DFT results

With DFT (r2SCAN), we obtain for Na2S [Pnma] a V/N of 21 Å3/atom. When Na2S (Fm-3m) is measured, the volume is 23.39 Å³/atom (diffraction). Calculations on the K-Th-Pt compound KThPt2 [Pmmn, no. 59] with DFT (r2SCAN) yield a V/N of 27 Å3/atom. Calculations on lithium iridium boride (LiIrB) [Fddd, no. 70] with DFT (PBE) yield a V/N of 12 Å3/atom. Measurements on it find a volume of 12.21 Å³/atom (diffraction). Calculations on hexagonal perovskite Ba5Nb4O15 with DFT (r2SCAN) yield a V/N of 14 Å3/atom. In the lab, Ba5Nb4O15 (P-3m1) shows a volume of 14.28 Å³/atom (298 K, diffraction). With DFT (PBE), we obtain for the Y-Cu compound YCu [Pm-3m, no. 221] a V/N of 21 Å3/atom. With r2SCAN+rVV10, we obtain for GdSeBr [Pmmn, no. 59] a V/N of 31 Å3/atom. With DFT (PBE), we obtain for CaAl2Ge2 [P-3m1] a V/N of 22 Å3/atom. As measured, it has a volume of 21.68 Å³/atom (293 K, diffraction). With DFT (r2SCAN), we obtain for LaPdSi3 [I4mm] a V/N of 18 Å3/atom. With r2SCAN+U, we obtain for lead manganese oxide (Pb2MnO6) [P312, no. 149] a V/N of 12 Å3/atom. With DFT (r2SCAN), we obtain for double perovskite Ba2InSbO6 a V/N of 14 Å3/atom. With DFT (r2SCAN), we obtain for NaScMo2O8 [C2/c] a V/N of 16 Å3/atom. Calculations on calcium indium selenide (CaIn2Se4) [I-4, no. 82] with HSE06+D3 yield a V/N of 27 Å3/atom. With DFT (r2SCAN), we obtain for KVTeO5 [P-1, no. 2] a V/N of 18 Å3/atom. Measurements on KVTeO5 (P21/c) find a volume of 15.41 Å³/atom (293 K, diffraction). Calculations on barium platinum nitride (Ba3PtN) [P21/c, no. 14] with r2SCAN+rVV10 yield a V/N of 29 Å3/atom. Calculations on Zn2ScO2N [P-3m1, no. 164] with DFT (r2SCAN) yield a V/N of 12 Å3/atom. Calculations on 2H-copper scandium oxide [P63/mmc, no. 194] with DFT (PBEsol) yield a V/N of 13 Å3/atom. Experimentally, CuScO2 (P63/mmc) has a volume of 12.74 Å³/atom (290 K, diffraction). With DFT (r2SCAN), we obtain for palladium platinum tin phosphide (Pd4PtSnP) [P4/nmm, no. 129] a V/N of 16 Å3/atom. With r2SCAN+rVV10, we obtain for Nb4WTe2S2 [Cm, no. 8] a V/N of 19 Å3/atom. With DFT (r2SCAN), we obtain for lithium beryllium aluminum oxide (LiBe3AlO5) [P3m1, no. 156] a V/N of 7 Å3/atom. With DFT (r2SCAN), we obtain for AcInSi [P-6m2] a V/N of 28 Å3/atom. Calculations on strontium tin sulfide (SrSn3S4) [Cm, no. 8] with r2SCAN+rVV10 yield a V/N of 25 Å3/atom. With DFT (r2SCAN), we obtain for the Mo-Ga-Al compound MoGaAl4 [P6322, no. 182] (non-spin-polarized) a V/N of 15 Å3/atom. Calculations on Na2ZrTeO6 [P21/c, no. 14] with DFT (r2SCAN) yield a V/N of 12 Å3/atom. Calculations on thorium uranium silicide (ThUSi) [P4/nmm, no. 129] with DFT (r2SCAN) yield a V/N of 24 Å3/atom. With DFT (PBEsol), we obtain for NiRhSb2Te2 [P-1, no. 2] a V/N of 22 Å3/atom. Calculations on Ta2SiO7 [C2, no. 5] with r2SCAN+rVV10 yield a V/N of 12 Å3/atom. Calculations on CH2O2 [Pna21, no. 33] with DFT (r2SCAN) yield a V/N of 10 Å3/atom. With r2SCAN+rVV10, we obtain for ZrVAs [I4/mmm] a V/N of 17 Å3/atom. Calculations on iridium platinum germanide (IrPtGe) [Pnma, no. 62] with DFT (r2SCAN) yield a V/N of 16 Å3/atom. Calculations on rhenium gallium germanide (ReGa2Ge) [P42nm, no. 102] with DFT (r2SCAN) yield a V/N of 18 Å3/atom. With DFT (r2SCAN), we obtain for rhombohedral TmOF a V/N of 12 Å3/atom. Calculations on the La-Th-Au compound LaThAu [Pnma, no. 62] with r2SCAN+rVV10 yield a V/N of 29 Å3/atom.